{"compound": "Ag2CdSiS2Se2", "space_group": "Fmm2", "method": "HSE", "volume per atom [Å^3/atom]": 24.1}
{"compound": "orthorhombic silver aluminate", "system": "+1.5% [001] uniaxial strain", "measured": "unstrained AgAlO2 (Pna21): volume = 12.73 Å³/atom (diffraction)", "method": "mBEEF", "volume per atom [Å^3/atom]": 13.0}
{"compound": "Ga4AlSb4As", "space_group": "Imm2", "method": "DFT-LDA", "volume per atom [Å^3/atom]": 27.1}
{"compound": "TlInBi2S4", "space_group": "R-3m", "system": "2/2 SL", "method": "r²SCAN", "volume per atom [Å^3/atom]": 26.8}
{"compound": "AlB6N4P3", "space_group": "R3m", "method": "MACE-MPA-0 (machine-learned potential)", "volume per atom [Å^3/atom]": 8.9}
{"compound": "LaHfNbO6", "space_group": "P-31c", "system": "-1% biaxial strain in the (0001) plane", "method": "GGA-PBEsol", "volume per atom [Å^3/atom]": 14.0}
{"compound": "Zn5Se3Te2", "space_group": "R3m", "method": "r²SCAN", "volume per atom [Å^3/atom]": 25.0}
{"compound": "Re9CN2", "space_group": "P-62m", "method": "HSE", "volume per atom [Å^3/atom]": 12.1}
{"compound": "Ca2ZnAl3", "space_group": "R-3m", "method": "rev-vdW-DF2", "volume per atom [Å^3/atom]": 20.9}
{"compound": "MgSc2In", "space_group": "Pmmm", "method": "r²SCAN", "volume per atom [Å^3/atom]": 22.6}
{"compound": "stannite copper zinc germanium selenide", "space_group": "I-42m", "measured": "volume = 21.73 Å³/atom (diffraction)", "method": "PET-OMat-S (machine-learned potential)", "volume per atom [Å^3/atom]": 22.5}
{"compound": "InBr2I", "space_group": "P63/mmc", "method": "GGA-PBEsol", "volume per atom [Å^3/atom]": 45.3}
{"compound": "Ga4In2N4SbP", "space_group": "Cm", "method": "HSE", "volume per atom [Å^3/atom]": 16.0}
{"compound": "Ga2SeTeS", "space_group": "Cc", "method": "r²SCAN", "volume per atom [Å^3/atom]": 26.4}
{"compound": "BaCaNi2Ru2Ge4", "space_group": "C222", "method": "MACE-MPA-0 (machine-learned potential)", "volume per atom [Å^3/atom]": 19.2}
{"compound": "CsCdAs", "space_group": "P4/nmm", "method": "PET-MAD-S 1.6 (machine-learned potential)", "volume per atom [Å^3/atom]": 31.9}